Calculated properties

alpha-quartz GeO2, uniaxial strain ε = -1% along [0001] / MGGAC / CBM effective mass: 0.42 mₑ
W3Ti2Si2C7 [R3m, #160] / PBEsol / N(E) within ~0.4 eV of EF: 0.401 states/eV per atom
CrMo3C2N2 [P-6m2] / RPA@r2SCAN / enthalpy of formation: -0.25 eV atom⁻¹
TiNb3S4Se4 [P3m1] / HSE06+D3(BJ) / N(E) within ~0.4 eV of EF: 0.191 states/eV per atom / spin polarization ratio near the Fermi energy: -51.15 % / largest on-site spin moment: 0.566 μB
InF3 [R-3c] / PBE0@PBE / theoretical band gap: 7.11 eV [experimental value: band gap 8.2 eV]
TiPd2NiGe2 [P-4m2, #115] / PET-OMat-S (machine-learned potential) (remark: without LO-TO splitting) / highest-frequency Γ mode without LO–TO splitting: 289 cm-1
Ni6Ga2In [C2/m, #12] / r2SCAN / enthalpy of formation: -0.12 eV atom⁻¹
PtNiAl2 [P4/mmm] / SevenNet-0 (machine-learned potential) (remark: doubtful: it relaxed to a cell whose proportions differ from the given one's by over 8%) / enthalpy of formation: -0.81 eV atom⁻¹
Ni3GeSe4 [Pmm2, #25] / HSE06 / N(E) within ~0.4 eV of EF: 0.574 states/eV per atom
MnPdP [P-62m, #189], 120° spin structure / PBEsol / N(E) within ~0.2 eV of EF: 0.611 states/eV per atom / largest on-site spin moment: 2.946 μB / relative total energy (ferromagnetic start = 0): 27.21 meV per Mn atom
Ni3PdPt4Pb4 [I4mm, #107], +3% biaxial strain parallel to (100) / PET-OMat-S (machine-learned potential) / E(ε) − E(0): 4.609 meV/atom / mean biaxial stress (tension positive): 1.178 GPa
Ga2Al4N3P3 [Cm, #8], -2% biaxial strain parallel to (100) / r2SCAN / volume per atom: 14.7 Å3/atom
CBr2Se4 [Pna21], -1.5% uniaxial strain along [010] / rVV10 (remark: doubtful: it relaxed to a cell whose proportions differ from the given one's by over 8%) / volume per atom: 26.8 Å3/atom [experimental value: unstrained CBr2Se4 (Pna21): volume 26.82 Å³/atom (diffraction)]
CsLuCl2Br2 [R3m, #160], under 1.5 GPa pressure / r2SCAN / directionally averaged hole effective mass (harmonic mean): 1.707 mₑ
PdAgF4 [C2/m, #12] / r2SCAN / enthalpy of formation: -1.37 eV atom⁻¹
Sr2RhCoSi2 [P-4m2, #115], biaxially strained by +3.6% in the (001) plane, cell otherwise fixed / LDA / N(E) within ~0.2 eV of EF: 0.777 states/eV per atom